We ran r²SCAN+U+rVV10 on the (101) alpha-tellurium dioxide surface and found that its surface energy σ is 0.53 J/m^2. When Ruddlesden-Popper Ba2PbO4 (I4/mmm) is calculated with HSE06 hybrid DFT, the computed minimum direct band gap is 3.15 eV. When ScFe$_2$SiC (Cmcm, no. 63) is calculated with r2SCAN meta-GGA, the net magnetic moment μ is 0.00 μB/atom. When orthorhombic perovskite bismuth indate (Pna2$_1$, no. 33) is calculated with r²SCANh, the computed band gap is 4.19 eV. When pyrite-type MgTe2 (Pa-3) is calculated with r2SCAN meta-GGA, the modulus of rigidity is 25 GPa and the Young's modulus is 63 GPa. We ran r²SCANh on PbY$_{16}$Zn$_7$S$_{32}$ (P$\bar{4}$3m, no. 215) and found that its formation energy per atom is -1.98 eV atom⁻¹. When CuSbS$_3$ (P2$_1$/c, no. 14) is calculated with HSE06 hybrid DFT, the volume per atom is 25.5 Å³ per atom. We ran HSE06 hybrid DFT on Nb$_{16}$V$_{15}$IO$_{80}$ (Cm, no. 8) and found that its computed band gap is 3.00 eV. When LuGaO$_3$ (P6$_3$cm, no. 185) is calculated with HSE06 hybrid DFT, the N$_v$*K* (electrons, HSE06) is 1, the effective mass m* of electrons along the axis of smallest mass from the HSE06 hybrid functional is 0.36 mₑ, the maximum eigenvalue of the electron effective mass tensor at the HSE06 level is 0.40 mₑ, the min[E$_{CB2}$(k) − E$_{CB1}$(k)] for k near the CBM (HSE06) is 1.13 eV, the assured Fermi surface complexity factor for electrons from HSE06 is 1 and the assured conduction-band density of states effective mass at the HSE06 level is 0.37 mₑ. When Mg15Hf48ZnN16 (Fmm2) is calculated with r2SCAN meta-GGA, the net magnetic moment μ is 0.00 μB/atom. We ran r2SCAN meta-GGA on NaGeSbO$_5$ (C2/c, no. 15) and found that its net magnetic moment μ is 0.00 μB/atom. When ordered Ag$_2$Te$_{0.5}$S$_{2.5}$ (P$\bar{1}$, no. 2) is calculated with r²SCANh, the net magnetic moment μ is 0.00 μB/atom. When the (11$\bar{1}$) GdNiO$_2$ surface (P2$_1$/m, no. 11) (slab: large) is calculated with RPBE, the RPBE-calculated oxygen adsorption energy ΔE_O* is 0.74 eV. When V2Rh5Ge (Pbam) is calculated with r2SCAN meta-GGA, the density is 10.50 g/cm³, the decomposition energy ΔE$_d$ (compound minus competing phases) is -5 meV per atom, the cohesive energy of the solid is 5.54 eV atom⁻¹ and the total density of states (TDOS) at E$_F$ is 0.87 per eV per atom. When Sr$_6$P$_3$N (R$\bar{3}$, no. 148) is calculated with r2SCAN meta-GGA, the modulus of rigidity is 14 GPa and the Young's modulus is 37 GPa. When a (10$\bar{1}$4)-oriented surface of MgSnO$_3$ (magnesium metastannate) (R3c, no. 161) is calculated with r2SCAN meta-GGA (remark: may be polar), the surface energy σ is 2.00 J/m^2. When O3-NaRhO$_2$ is calculated with r2SCAN meta-GGA, the volume per atom is 10.7 Å³ per atom. As measured, it has a volume of 10.75 Å³/atom (diffraction). When Ba4Ga2O7 (P21/c) is calculated with HSE06 hybrid DFT, the computed minimum direct band gap is 5.07 eV. When La2CoO4 (P42/ncm) is calculated with HSE06 hybrid DFT, the computed minimum direct band gap is 3.27 eV, the density is 6.85 g/cm³ and the decomposition energy ΔE$_d$ (compound minus competing phases) is 41 meV per atom. We ran r2SCAN meta-GGA on MgAg$_{12}$Zn$_6$ (R$\bar{3}$, no. 148) and found that its modulus of rigidity is 25 GPa and its Young's modulus is 69 GPa. When spinel zinc gallate is calculated with r²SCAN, without spin-orbit coupling, over all directions, the electron band mass is 0.27 mₑ. When Hg-site Na in ordered Mg$_{0.2}$Hg$_{0.8}$Te (I$\bar{4}$, no. 82) is calculated with a hydrogen-like model (on r²SCAN's band mass) (remark: a hydrogen-like estimate), the E$_A$ − E$_V$ of the dopant is 0.02 eV and the deepest defect level measured from the nearest band edge is 0.02 eV. We ran r2SCAN meta-GGA on Fe4Pt5Zn (P4/mmm) and found that its net magnetic moment μ is 1.45 μB/atom. We ran DFT (PBEsol) on the (10$\bar{1}$0) Ta$_6$W surface (R$\bar{3}$, no. 148) and found that its work function φ is 4.57 eV. When ordered CdSiAs$_{0.5}$P$_{1.5}$ (C2, no. 5) is calculated with r²SCANh, the net magnetic moment μ is 0.00 μB/atom. When Sc$_3$UN$_4$ (Cmmm, no. 65) is calculated with r2SCAN meta-GGA, the volume per atom is 12.3 Å³ per atom. When LaIrO$_4$ (P2$_1$/c, no. 14) is calculated with r2SCAN meta-GGA, the formation energy per atom is -2.06 eV atom⁻¹. When Sr$_2$BeN$_2$ (C2/m, no. 12) is calculated with HSE06 hybrid DFT, the computed minimum direct band gap is 1.56 eV, the computed fundamental gap including spin–orbit effects is 1.44 eV, the density is 4.00 g/cm³ and the decomposition energy ΔE$_d$ (compound minus competing phases) is 86 meV per atom. When the (0001) RbSnF$_3$ surface (R$\bar{3}$, no. 148) is calculated with r²SCAN+rVV10 (remark: about 0.8 eV less on a face of like energy), the EA (semi-local DFT) is 1.29 eV and the semilocal ionisation potential IP = E$_{vac}$ − E$_V$ is 5.44 eV. When orthorhombic BiSbSe3 (Pnma) is calculated with r2SCAN meta-GGA, the high-frequency dielectric constant ε$_∞$ (r2SCAN) is 15.12. We ran r²SCAN+U on Er$_8$Mn$_3$Mo$_5$O$_{28}$ (C2, no. 5) (remark: 4f moments left out; the magnetic order is undecided) and found that its net magnetic moment μ is 0.00 μB/atom. We ran HSE06+D3 on Pb$_{23}$GeO$_{24}$ (Amm2, no. 38) and found that its volume per atom is 18.8 Å³ per atom.